DFT results

[DFT (r2SCAN)] tetragonal C4 Cu1 Sc8 (I4/m): Sc 3d projected DOS at the Fermi level (states/eV per Sc atom) = 0.66, Cu 3d projected DOS at the Fermi level (states/eV per Cu atom) = 0.070, C 2p projected DOS at the Fermi level (states/eV per C atom) = 0.047
[r2SCAN+U] tetragonal Ba10 Cu1 O20 Ru4 (I4/m): shortest Ru–O bond length = 1.90 Å, shortest Cu–O bond length = 1.99 Å, shortest Ba–O bond length = 2.68 Å
[r2SCAN+U+rVV10] Sn2VBr6 (P21/c): theoretical band gap = 1.94 eV
[DFT (r2SCAN)] Sc3FeCo8 (R3m): shortest Co–Co bond length = 2.38 Å, shortest Sc–Co bond length = 2.73 Å, shortest Fe–Co bond length = 2.76 Å
[DFT (r2SCAN)] trigonal Ag2 Mg1 Sr1 Zn2 (P-3m1): real part of the relative permittivity at 633 nm = -13, ε_2 at 633 nm = 11
[DFT (r2SCAN)] Sc2HfGe2 (P4/mbm): lightness in the CIE L*a*b* color space = 73, CIELAB a* = -1, b* value = 4, C* (CIELAB color) = 4
[hybrid DFT (HSE06)] orthorhombic Co1 H2 Na2 O6 P2 (P212121): magnitude of the largest Co magnetic moment within atomic spheres = 2.65 μB
[DFT (r2SCAN)] tetragonal Co2 Hf3 Ir1 (P4/mmm): density of states at the Fermi energy = 0.52 per eV per atom
[r2SCAN+rVV10] cubic Bi5 S8 (F-43m): theoretical E_g^SOC = 0.00 eV
[DFT (r2SCAN)] Na2MgScF7 (Imma): enthalpy of formation = -3.69 eV/atom
[DFT (r2SCAN)] rhombohedral Ni2 Rh1 Sn4 (R-3m): lightness in the CIE L*a*b* color space = 78, CIELAB a* = 0.00, b* value = -2, C* (CIELAB color) = 2
[DFT (r2SCAN)] ScV2Pt9 (P4/mmm): shortest V–Pt bond length = 2.74 Å, shortest Pt–Pt bond length = 2.75 Å, shortest Sc–Pt bond length = 2.77 Å
[DFT (r2SCAN)] orthorhombic O6 Pt2 Rh1 Zn1 (Cmmm): mean Bader charge on zinc atoms = 1.36 e, mean Bader charge on platinum atoms = 1.60 e, mean Bader charge on rhodium atoms = 1.06 e, mean Bader charge on oxygen atoms = -0.94 e
[DFT (r2SCAN)] tetragonal In1 Ti5 Zn2 (I4/mmm): number of 3d electrons per titanium atom in filled states = 3.0, centroid of the occupied Ti 3d PDOS (E_F = 0) = -1.28 eV, number of 3d electrons per zinc atom in filled states = 9.9, centroid of the occupied Zn 3d PDOS (E_F = 0) = -7.25 eV, number of 5s electrons per indium atom in filled states = 1.2, centroid of the occupied In 5s PDOS (E_F = 0) = -6.38 eV
[DFT (r2SCAN)] orthorhombic Ge2 Ir1 Mg1 (Cmcm): single-crystal elastic constant C11 = 178 GPa, single-crystal elastic constant C12 = 84.8 GPa, single-crystal elastic constant C13 = 106 GPa, single-crystal elastic constant C22 = 226 GPa, single-crystal elastic constant C23 = 67.1 GPa, single-crystal elastic constant C33 = 207 GPa
[hybrid DFT (HSE06)] HoVO4 (I41/a) (remark: 4f levels left out): theoretical lowest direct bandgap = 4.32 eV [measured: HoVO4 (I41/amd): band gap 3.79 eV (optical absorption)]
[DFT (r2SCAN)] orthorhombic Ca4 Ga3 Pd1 (Pmm2): single-crystal elastic constant C11 = 44.0 GPa, single-crystal elastic constant C12 = 34.4 GPa, single-crystal elastic constant C13 = 32.5 GPa, single-crystal elastic constant C22 = 87.0 GPa, single-crystal elastic constant C23 = 24.2 GPa, single-crystal elastic constant C33 = 65.4 GPa
[DFT (r2SCAN)] monoclinic S4 Sn1 Ti2 (C2/m): wavelength of the dip in R(λ) = 440 nm, reflectance at the dip minimum = 25 %
[hybrid DFT (HSE06)] K3ErSi3O8(OH)2 (Pnma) (remark: 4f levels left out): theoretical band gap = 6.54 eV
[DFT (r2SCAN)] tetragonal Au3 Ga4 Mg1 Sr2 (P-4m2): volume = 21.7 Å3/atom
[DFT (r2SCAN)] monoclinic Cr1 Cu1 S4 Ti1 (Cm): convex hull distance ΔE_hull = 80 meV/atom, cohesive energy = 4.48 eV/atom, mass density = 4.11 g cm⁻³ [measured: Cr1 Cu1 S4 Ti1 (spinel, Fd-3m): density 3.93 g/cm³ (X-ray density)]
[hybrid DFT (HSE06)] monoclinic Cu1 Li1 O2 Sr1 (P2/c): theoretical lowest direct bandgap = 3.74 eV, theoretical E_g^SOC = 3.44 eV
[DFT (r2SCAN)] tetragonal Ag1 Bi1 Mo2 O8 (I-4m2): principal EFG component V_zz at the Ag site = 5.67 ×10²¹ V/m², η_Q(Ag) = 0.00, principal EFG component V_zz at the Bi site = 9.27 ×10²¹ V/m², η_Q(Bi) = 0.00, Bi quadrupolar coupling constant C_Q (absolute value) = 94.6 MHz, highest nuclear quadrupole resonance frequency of bismuth = 15.8 MHz
[DFT (r2SCAN)] orthorhombic Au1 Fe1 Ni1 (Imm2): Fe 3d projected DOS at the Fermi level (states/eV per Fe atom) = 0.61, Ni 3d projected DOS at the Fermi level (states/eV per Ni atom) = 0.49, Au 5d projected DOS at the Fermi level (states/eV per Au atom) = 0.070